Simulation summary

We ran PET-OMat-S (machine-learned potential) on GaSbSTe2 (space group Imm2) and found that its highest zone-center phonon frequency of the computed cell is 194.6 cm^-1.
When CdSnAs₂ (space group R-3m) is calculated with DFT (PBEsol), the volume per atom is 22.3 Å³/atom.
When a (110) film of Nb (about 12 Å thick, with Ni for the outermost Nb) is calculated with DFT (PBE), the ⟨d_NN⟩ is 2.564 Å, the geometric thickness (center to center of the outermost atoms) is 8.381 Å and the distance from a substituent to the closest unsubstituted atom of the slab is 2.492 Å.
When a neutral Cr vacancy in ZnCr2O4 (space group I41/amd) (28-atom cell) is calculated with hybrid DFT (HSE06), the calculated energy gap between occupied and unoccupied states is 1.597 eV, the net μ_spin per cell is 2 μ_B and the largest single-site spin moment (m_max) is 2.895 μ_B.
We ran DFT (PBE) on the (110) surface of NiCu3 (space group Pmmm) (4.2 Å film) and found that its vacuum work function is 4.91 eV.
When Mn₂CoO₃ (space group Immm) is calculated with DFT (PBEsol), the volume per atom is 9.7 Å³/atom.
We ran LAK on Sr5Si3 (space group I4/mcm) and found that its electronic density of states near the Fermi level (within about 0.4 eV) is 0.384 states/eV per atom.
We ran hybrid DFT (HSE06) on a sheet of As2Se3 (space group P21/c) (1 layer) and found that its VBM depth below vacuum is 5.75 eV.
When the Br_S defect in CdZnSSe (space group R3m) (25% Br doping) is calculated with DFT (PBEsol), the unit-cell edge length a is 4.088 Å, the c-axis lattice parameter is 20.42 Å, the mean dopant-site bond length (CN = 4) is 2.754 Å and the relative variation of the volume per atom is 4.779 %.
We ran DFT (PBE) on a (10-10) slab of Al₆As₅P (space group P31m) (thickness t = 12.1 Å) and found that its ⟨d_NN⟩ is 2.426 Å, its height difference between the highest and lowest nuclei in the film is 10.47 Å and its closest atom–atom distance is 2.374 Å.
We ran PBE+D3(BJ) on Sb₂SeTe₂ (space group Pm) and found that its unit-cell edge length a is 7.257 Å, its b lattice parameter is 4.190 Å, its c-axis lattice parameter is 10.08 Å, its crystallographic density D_x is 6.445 g/cm3, its ⟨d_NN⟩ is 2.945 Å and its cell angle beta (conventional cell) is 103.9 °.
When the neutral Pd_Hf defect in HfPdSi (space group Pnma) (supercell of 24 atoms) is calculated with DFT (PBE), the mean outward displacement of first-shell atoms from the defect site is -0.018 Å and the displacement d_max of the most displaced host atom is 0.080 Å.
We ran optB88-vdW on a (11-20) slab of Al₂AsSb (space group R3m) (thickness t = 6.3 Å) and found that its E_vac − E_CBM is 5.14 eV.
When the Ca_Y defect in LaYS₃ (space group P3m1) (1-in-6 replacement) is calculated with DFT (PBE), the unit-cell edge length a is 4.527 Å, the c-axis lattice parameter is 7.145 Å, the mean dopant-site bond length (CN = 4) is 2.778 Å and the relative variation of the volume per atom is 0.789 %.
We ran DFT (PBEsol) on the (0001) surface of 4H-Ag (space group P63/mmc) (4.7 Å film) and found that its ⟨d_NN⟩ is 2.875 Å, its height difference between the highest and lowest nuclei in the film is 2.355 Å and its closest atom–atom distance is 2.875 Å.
We ran DFT (PBEsol) on Al2Se3 (space group Cc) and found that its unit-cell edge length a is 11.67 Å, its b lattice parameter is 6.702 Å and its c-axis lattice parameter is 7.327 Å.
When Pt₃NiAl₄ (space group R3) is calculated with DFT (PBEsol) (remark: doubtful), the electronic density of states near the Fermi level (within about 0.4 eV) is 0.196 states/eV per atom.
We ran PBE+D3(BJ) on a sheet of Bi₄Sb₂Te₉ (space group C2/m) (1 monolayer) and found that its ⟨d_NN⟩ is 3.049 Å, its geometric thickness (center to center of the outermost atoms) is 7.623 Å, its unit-cell edge length a is 4.308 Å and its b lattice parameter is 22.44 Å.
We ran DFT (PBEsol) on Ba6SiGeO10 (space group I-42m) and found that its volume per atom is 16.9 Å³/atom.
We ran DFT (PBEsol) on a sheet of W₄Te₅Se₃ (remark: doubtful: the cell and its end members may not have kept one structure) and found that its mixing energy relative to isostructural WTe₂ and WSe₂ sheets is 10.97 meV per atom.
When a (11-20) slab of Ca₂SbCl (space group P3m1) (thickness t = 6.9 Å) is calculated with HSE06@PBE, the calculated min. direct gap is 1.689 eV.
We ran SevenNet-0 (machine-learned potential) on HfZrO₄ (space group Pc) and found that its volume per atom is 11.9 Å³/atom.
We ran DFT (PBEsol) on the Ge_Si defect in a sheet of SnSiTe (5.56% Ge doping) (remark: doubtful) and found that its electronic density of states near the Fermi level (within about 0.4 eV) is 0.392 states/eV per atom.
We ran DFT-LDA on a (100) slab of Ru₃Rh₄ (space group C2/m) (thickness t = 13.4 Å) and found that its vacuum work function is 4.83 eV.
We ran SCAN on a (001) film of PbSe (thickness ~9 Å, Ge replacing the outermost Pb atoms) and found that its VBM depth below vacuum is 5.36 eV.
We ran r²SCAN+rVV10 on a sheet of W2S3Te (space group Pmc21) (1 layer) (remark: doubtful) and found that its VBM depth below vacuum is 5.05 eV.
We ran DFT (PBEsol) on the (110) surface of Ni2Cu3 (space group I4/mmm) (7.0 Å film) and found that its vacuum work function is 4.89 eV.
We ran DFT (PBEsol) on the neutral Alᵢ defect in NiAs-type AlAs (space group P6₃/mmc) (supercell size: 72 atoms, chemical potential limit: As-rich) (remark: doubtful) and found that its E_f is 1.42 eV.
When the O_N defect in MoN (space group P6₃/mmc) (1-in-16 replacement) is calculated with WC, the electronic density of states near the Fermi level (within about 0.4 eV) is 0.455 states/eV per atom.
Experimentally, In0.75Ga0.25P (P63mc) has a band gap of 1.6 eV (nanostructure, 10 K, photoluminescence assigned to band-to-band emission). When In3GaP4 (space group P-43m) is calculated with PW91, the calculated VBM–CBM gap is 0.81 eV.
We ran DFT-LDA on the neutral Fᵢ defect in rutile MgF₂ (supercell of 24 atoms) and found that its net μ_spin per cell is 1 μ_B and its largest single-site spin moment (m_max) is 0.411 μ_B.
When La₂NP (space group R-3m) (+1% biaxial strain in the (0001) plane ({111} of the parent cubic lattice)) is calculated with DFT-LDA (remark: doubtful), the electronic density of states near the Fermi level (within about 0.4 eV) is 0.175 states/eV per atom.